| crystal | space group | case | experimental value | theory | remark | result |
|---|---|---|---|---|---|---|
| As2 In3 Sb1 | P3m1, No. 156 | - | - | GGA-PBE | doubtful | elastic constant C44 20.16 GPa; Poisson's ratio (Hill average) 0.298; Vickers hardness (empirical estimate) 3.072 GPa; longitudinal speed of sound in a polycrystal 3.639 km/s; transverse speed of sound in a polycrystal 1.951 km/s; elastic Debye temperature 204.5 K |
| rock salt silver(I) chloride | - | shear strain of +4.5% between the [001] and [110] directions | unstrained AgCl (Fm-3m): electron mass = 0.431 m_e (polaron mass, low temperature, cyclotron resonance) | GGA-PBE | - | electron effective mass 0.27 electron masses |
| B2 CoFe | Pm3̄m, No. 221 | - | - | SevenNet-l3i5 (machine-learned potential) | - | formation energy -0.04 eV per atom |
| zinc-blende InAs | F-43m | -1.5% biaxial strain in the (001) plane | unstrained InAs (F-43m): band gap = 0.36 eV | GGA-PBEsol | - | calculated band gap 0.00 eV |